First-principles data

Calculations on tetragonal Cd<sub>3</sub>SnSe<sub>4</sub> (I-42m, no. 121) (-1% uniaxial strain along [100]) with LDA yield a volume of 29.2 Å³/atom. With r²SCAN, we obtain for tetragonal Nb<sub>4</sub>Ni<sub>4</sub>SiGe<sub>3</sub> (I4mm, no. 107) a volume of 14.1 Å³/atom. With r²SCAN, we obtain for hexagonal MnAgGa (P6<sub>3</sub>/mmc, no. 194) a volume of 16.1 Å³/atom. With GGA-PBEsol, we obtain for orthorhombic Rb<sub>4</sub>AuBr<sub>3</sub> (Cmmm, no. 65) a volume of 40.3 Å³/atom. Calculations on rhombohedral CdZn<sub>4</sub>SeTe<sub>4</sub> (R3m, no. 160) with Stillinger-Weber (force field) yield a volume of 28.2 Å³/atom. With PET-OMat-S (machine-learned potential), we obtain for C49 TiSi2 (Cmcm) a volume of 14.4 Å³/atom. As measured, TiSi2 (Fddd) has a volume of 14.14 Å³/atom (diffraction). Calculations on Pt10SnGe (P-1) with vdW-DF3-opt2 yield a volume of 15.7 Å³/atom. Calculations on monoclinic TaAsO (P2<sub>1</sub>/c, no. 14) with r²SCAN yield a volume of 15.5 Å³/atom. Calculations on cubic Nb<sub>2</sub>MoRu (Fm-3m, no. 225) with PET-OMAD-S (machine-learned potential) yield a volume of 15.8 Å³/atom. With MACE-MPA-0 (machine-learned potential), we obtain for monoclinic CsRbThSnS<sub>4</sub> (P2/m, no. 10) a volume of 31.5 Å³/atom. With PET-OMAD-S (machine-learned potential), we obtain for MgScAlHfN4 (P2/m) a volume of 10.3 Å³/atom. Calculations on ilmenite-type ZnSiO3 (R-3) with r2SCAN+rVV10 yield a volume of 8.9 Å³/atom. As measured, ZnSiO3 (C2/c) has a volume of 11.05 Å³/atom (diffraction). With PET-OMAD-S (machine-learned potential), we obtain for SiSn (P63mc) (+2% biaxial strain in the (0001) plane) a volume of 27.7 Å³/atom. With HSE, we obtain for trigonal VTaP<sub>2</sub> (P-3m1, no. 164) a volume of 14.3 Å³/atom. Calculations on triclinic Zn<sub>2</sub>Pb<sub>2</sub>BiAsSb<sub>2</sub> (P1, no. 1) with vdW-DF-C09 yield a volume of 31.8 Å³/atom. Calculations on trigonal GaAl<sub>2</sub>As<sub>3</sub> (P3m1, no. 156) (-2% biaxial strain in the (10-10) plane) with GGA-PBEsol yield a volume of 22.2 Å³/atom. Calculations on Pt2Si (P-62m) with r²SCAN yield a volume of 14.6 Å³/atom. Experiment gives Pt2Si (I4/mmm) a volume of 15.49 Å³/atom (diffraction). Calculations on trigonal rubidium hexachlorotitanate (Rb<sub>2</sub>TiCl<sub>6</sub>) (P-3m1, no. 164) with PET-OMat-S (machine-learned potential) yield a volume of 29.8 Å³/atom. Measurements on Rb2TiCl6 (Fm-3m) find a volume of 27.13 Å³/atom (diffraction). Calculations on VNb3CN3 (P3m1) with r²SCAN yield a volume of 10.5 Å³/atom. With GGA-PBEsol, we obtain for MoZr2TiN4 (Cmmm) a volume of 10.7 Å³/atom. With GGA-PBEsol, we obtain for MnP-type IrSi (Pnma) a volume of 14.0 Å³/atom. Experimentally, it has a volume of 13.99 Å³/atom (diffraction). Calculations on Zr3TiC (Pm-3m) with SevenNet-l3i5 (machine-learned potential) yield a volume of 19.3 Å³/atom. With GFN1-xTB (tight binding), we obtain for rhombohedral gallium(III) nitride (GaN) (R3m, no. 160) (-1.6% biaxial strain in the (0001) plane) a volume of 12.6 Å³/atom. In experiments on unstrained GaN (P63mc), the volume is 11.52 Å³/atom (diffraction). With TM, we obtain for monoclinic HfW (P2<sub>1</sub>/m, no. 11) a volume of 18.2 Å³/atom.